Simulation summary

When monoclinic Al4N3F3 in C2, #5 (+1% biaxial strain in the (001) plane) is calculated with GGA-PBEsol, the CBM effective mass is 0.33 m₀.
When cubic Co3RhAl4 in Im-3m, #229 is calculated with PET-OMat-S (machine-learned potential), the longitudinal wave velocity of the polycrystalline aggregate is 6.717 km/s, the speed of sound (shear waves, polycrystal) is 3.723 km/s and the Debye temperature from elastic constants is 537.0 K.
We ran GGA-PBE on InGa2AlO6 in Cm (-0.8% biaxial strain in the (001) plane) (remark: doubtful) and found that its hole effective mass (harmonic mean over directions) is 3.262 m₀.
When trigonal InGa3Te4 in P3m1, #156 is calculated with DFT-LDA, the density of electronic states g(E) within roughly 0.2 eV on either side of the Fermi level is 0.033 states/eV per atom.
When hexagonal WCu5 in P6322, #182 (+1.8% shear strain between [1-100] and [11-20]) is calculated with GGA-PBEsol, the calculated energy gap is 0.00 eV.
We ran GGA-PBE on orthorhombic Ti2V2Si3Ge in Pmm2, #25 (+1.5% uniaxial strain along [001]) and found that its calculated energy gap is 0.00 eV.
When Pb2GeSe3 in P-3m1 is calculated with GGA-PBEsol, the mean atomic volume is 25.9 Å^3/atom.
When rhombohedral Bi2SSeTe in R3m, #160 (R3m order with 100% unlike pairs) is calculated with PBE+D3(BJ), the a-axis lattice constant is 4.171 Å, the lattice constant c is 28.64 Å, the volumetric mass density is 7.578 g cm⁻³ and the mean NN distance is 2.947 Å.
We ran PW91 on trigonal InBN2 in P3m1, #156 and found that its mean atomic volume is 10.9 Å^3/atom.
We ran MACE-MPA-0 (machine-learned potential) on AlAs (aluminum arsenide) (-2% uniaxial strain along [111]) and found that its mean atomic volume is 23.2 Å^3/atom. When unstrained AlAs (F-43m) is measured, the volume is 22.67 Å³/atom (diffraction).
We ran GGA-PBE on hexagonal MgCo2 in P63/mmc, #194 (spins ferromagnetic) and found that its magnetic moment is 0.75 μB/atom.
When Ni (nickel) (spins ferromagnetic) is calculated with GGA-PBE, the magnetic moment is 0.61 μB/atom. As measured, Ni (fcc, Fm-3m) has a saturation moment per atom of 0.61 μB (0 K).